Calculated properties

crystal & symmetry & case & functional & calculated VBM–CBM gap [eV] & lab value \\
\hline
YAlO3 & No. 167 & under uniaxial strain of +1% in the [0001] direction & HSE06@PBE & 7.05 & - \\
Pb2HfZrO6 & No. 160 & under uniaxial strain of +1% in the [11-20] direction & HSE06@PBE & 4.02 & - \\
Ag2CuIn & No. 156 & under +6.75% shear between [11-20] and [0001] & r2SCAN+rVV10 & 0.00 & - \\
VWP2Cl2 & No. 187 & - & LDA & 0.00 & - \\
orthorhombic perovskite SrZrO3 & No. 62 & under uniaxial strain of -3% in the [010] direction & PBE0@PBE & 6.40 & - \\
bcc Ir & - & - & PBE & 0.00 & Ir (fcc, Fm-3m): band gap = 0 eV (a metal, no gap) \\
PbTiO2Se & No. 99 & - & PBEsol & 0.87 & - \\
L12 Pt3Sn & Pm-3m & - & PBE & 0.00 & - \\
wurtzite HgS & - & - & HSEsol & 0.34 & HgS (P3121): band gap = 2.1 eV (red form) \\
Ge2N2O & Cmc21 & - & PW91 & 2.45 & - \\
Ge2Y2Te5 & P-3m1 & +1.5% biaxial strain in the (0001) plane & HSE06@PBE & 1.28 & - \\
Mo2Re2ZnAl & No. 8 & - & r²SCAN & 0.00 & - \\
Hf4ZrCN4 & No. 44 & -2.4% biaxial strain in (001), no Poisson relaxation & r²SCAN & 0.00 & - \\
CsCl-type IrGa & - & - & HSE06 & 0.00 & - \\
PtCoO2 & R-3m & -4.5% uniaxial strain along [11-20], other dimensions held & PBEsol & 0.00 & unstrained PtCoO2 (delafossite 3R, R-3m): band gap = 0 eV (metallic, no gap) \\
AsGaAl2N4 & No. 6 & - & SCAN & 0.30 & - \\